At the DFT-HSE06 level, tetragonal As4 Cd1 In2 Sn1 (I-42m, tetragonal) shows a theoretical minimum vertical gap between the valence and conduction bands of 0.34 eV.

According to r2SCAN+U+rVV10, Cs4Mn3Cl10 (I4/mmm) has a theoretical minimum vertical gap between the valence and conduction bands of 4.74 eV and a bandgap calculated with spin–orbit coupling (SOC) of 4.62 eV.

At the DFT-HSE06 level, Nd2Ta2O7Cl2 (C2/m) (remark: 4f levels left out) shows a theoretical minimum vertical gap between the valence and conduction bands of 4.72 eV.

Experimentally, Al1 Ga2 N3 (alloy, P63mc) has a band gap of 4.09 eV (film, photoluminescence peak). According to DFT-HSE06, orthorhombic Al1 Ga2 N3 (Cmc21, orthorhombic) has a theoretical minimum vertical gap between the valence and conduction bands of 4.02 eV, a bandgap calculated with spin–orbit coupling (SOC) of 4.02 eV, a mass per unit volume of 5.23 g cm⁻³ and a signed distance to the hull of all other phases (positive above) of 2 meV per atom.

According to DFT-HSE06, tetragonal Ag3 Hg2 In3 Te8 (P-4, tetragonal) has a theoretical minimum vertical gap between the valence and conduction bands of 0.69 eV and a bandgap calculated with spin–orbit coupling (SOC) of 0.44 eV.

According to DFT-HSE06, hexagonal Li1 O2 Ta1 (P63/mmc, hexagonal) has a theoretical minimum vertical gap between the valence and conduction bands of 2.72 eV, a bandgap calculated with spin–orbit coupling (SOC) of 2.48 eV, a mass per unit volume of 9.66 g cm⁻³ and a signed distance to the hull of all other phases (positive above) of -30 meV per atom.

According to DFT-HSE06, monoclinic Lu1 O9 Ta3 (P21/m, monoclinic) has a theoretical minimum vertical gap between the valence and conduction bands of 4.30 eV, a bandgap calculated with spin–orbit coupling (SOC) of 4.10 eV, a mass per unit volume of 9.57 g cm⁻³ and a signed distance to the hull of all other phases (positive above) of 9 meV per atom.

At the DFT-HSE06 level, CuPt-ordered GaAlAs2 (R3m) shows a theoretical minimum vertical gap between the valence and conduction bands of 1.78 eV.

Experiment gives Ga2O3 (C2/m) a smallest direct gap of 4.9 eV (β, ARPES) and a band gap of 4.85 eV (β). At the DFT-HSE06 level, monoclinic Ga2O3 shows a theoretical minimum vertical gap between the valence and conduction bands of 4.15 eV and a bandgap calculated with spin–orbit coupling (SOC) of 4.13 eV.

At the DFT-HSE06 level, orthorhombic Al1 As1 Se1 Zn1 (Pmm2, orthorhombic) shows a theoretical minimum vertical gap between the valence and conduction bands of 1.85 eV, a mass per unit volume of 4.43 g cm⁻³ and a signed distance to the hull of all other phases (positive above) of 48 meV per atom.

In the lab, Cd0.5Ca0.5O (alloy, Fm-3m) shows an optical gap of 2.83 eV. At the DFT-HSE06 level, CaCdO2 (R-3m) shows a theoretical minimum vertical gap between the valence and conduction bands of 3.92 eV.

In experiments on InS (Pnnm), the smallest direct gap is 2.44 eV (single crystal, 300 K, optical measurements) and the band gap is 1.9 eV (single crystal, 300 K, optical measurements). At the DFT-HSE06 level, orthorhombic InS (Pnnm) shows a theoretical minimum vertical gap between the valence and conduction bands of 2.27 eV and a bandgap calculated with spin–orbit coupling (SOC) of 1.52 eV.

According to DFT-HSE06, tetragonal Ga1 O3 Si1 (I41/a, tetragonal) has a theoretical minimum vertical gap between the valence and conduction bands of 4.46 eV and a bandgap calculated with spin–orbit coupling (SOC) of 4.44 eV.

According to DFT-HSE06, RbCaAs (P4/nmm) has a theoretical minimum vertical gap between the valence and conduction bands of 2.32 eV and a bandgap calculated with spin–orbit coupling (SOC) of 2.09 eV.

At the DFT-HSE06 level, Zn3Al2SeS5 (R3) shows a theoretical minimum vertical gap between the valence and conduction bands of 3.48 eV.

According to DFT-HSE06, scheelite-type SrZnF4 has a theoretical minimum vertical gap between the valence and conduction bands of 7.61 eV.